Simulation summary

LaLu2In (space group P4/mmm) / MACE-MPA-0 (machine-learned potential) (remark: without LO-TO splitting) / highest zone-center phonon 103 cm-1
Cs2MgSnTe4 (space group I-42m) / GGA-PBEsol / static dielectric constant 9.5
S1 Te1 Zr2 (space group Pmc21) / r²SCAN / density 6.287 g/cm³ / mean distance to the nearest neighbour 2.659 Å / lattice constant a 3.614 Å / lattice constant b 7.282 Å / lattice constant c 6.866 Å / mean distance from Te to its 6 nearest neighbours 2.947 Å
Cu1 Hf1 Nb1 Ti1 (space group P4mm), at the lattice parameters of HfTiNbAu / GGA-PBEsol / resistivity at 300 K 48.0 μΩ cm
Nb6 V1 (space group C2/m) / MACE-MPA-0 (machine-learned potential) (remark: without LO-TO splitting) / highest zone-center phonon 204 cm-1
Ca1 Ga2 In2 (space group P-3m1) / OFR2 / density of states within about 0.2 eV of the Fermi level 0.345 states/eV per atom
Cu3 Ir4 Pb2 (space group P-3m1) / r2SCAN+SOC / formation energy 0.41 eV/atom
La1 Lu2 N1 O2 (space group P-3m1) / MACE-MPA-0 (machine-learned potential) / volume 14.2 Å³/atom
K3 Sb1 Te3 (space group R3m) / GGA-PBEsol / lowest optical phonon at the zone centre (negative if imaginary) 39.17 cm⁻¹
cubic HgTe (space group F-43m), P = 2 GPa / PET-OMat-S (machine-learned potential) / volume 35.1 Å³/atom [observed: HgTe (F-43m) at ambient pressure: volume = 33.70 Å³/atom (diffraction)]
AlB2-type TaB2 (space group P6/mmm) / LDA / volume 8.8 Å³/atom [observed: volume = 8.90 Å³/atom (diffraction)]
Hg1 Mg2 Se8 Zn5 (space group P3m1), +1.5% uniaxial deformation along [11-20] / SevenNet-0 (machine-learned potential) (remark: without LO-TO splitting) / highest zone-center phonon 276 cm-1
Cr3 W5 (space group Im-3m) / r2SCAN+rVV10 / density of states within about 0.2 eV of the Fermi level 0.483 states/eV per atom
MgTe (space group F-43m) / LDA / volume 33.1 Å³/atom [observed: MgTe (P63mc): volume = 33.00 Å³/atom (diffraction)]
Ag1 Sn1 Sr1 (space group P63/mmc) / MACE-MPA-0 (machine-learned potential) / volume 28.8 Å³/atom
Mg1 Se2 Zn1 (space group R3m), (0001) in-plane biaxial strain of +1.5% / r²SCAN / lattice constant a 4.161 Å / lattice constant c 19.95 Å / density 4.125 g/cm³ / mean distance to the nearest neighbour 2.495 Å / shortest distance from Mg to its first shell of neighbours 2.550 Å / longest distance from Mg to its first shell of neighbours 2.579 Å
ZnSnF6 (space group Fm-3m) / LDA (remark: doubtful) / hole mass (harmonic mean over directions) 1.162 m_e
Cs2 Se4 Sr1 Zn2 (space group C2/m) / PET-OMAD-S+D3(BJ) (machine-learned potential) / bulk modulus 30 GPa
Hg1 S2 Se2 Zn3 (space group Amm2) / GLLB-SC / electron effective mass 0.12 m_e
Mg1 Pb4 Se5 (space group R-3m) / HSE / calculated smallest direct gap 0.860 eV / hole mass (harmonic mean over directions) 0.155 m_e
Ca1 Mo1 O6 Pb2 (space group C2/m), at the lattice parameters of Ba2CaMoO6 / HISS / calculated band gap 2.74 eV
cubic antiperovskite Li3OI / PET-MAD-S 1.6 (machine-learned potential) / lowest optical phonon at the zone centre (negative if imaginary) 164.9 cm⁻¹
Ta5Ru (space group Cmmm) / HSE / lowest optical phonon at the zone centre (negative if imaginary) 105.6 cm⁻¹
Al1 C1 Y1 (space group Cmcm) / GGA-PBEsol / density of states within about 0.2 eV of the Fermi level 0.136 states/eV per atom / shear modulus (Hill average) 76.21 GPa / Young's modulus (Hill average) 184.8 GPa / Drude plasma energy (mean over directions) 2.817 eV / resistivity times mean free path, ρλ (mean over directions) 38.51 10⁻¹⁶ Ω m² / Poisson's ratio (Hill average) 0.213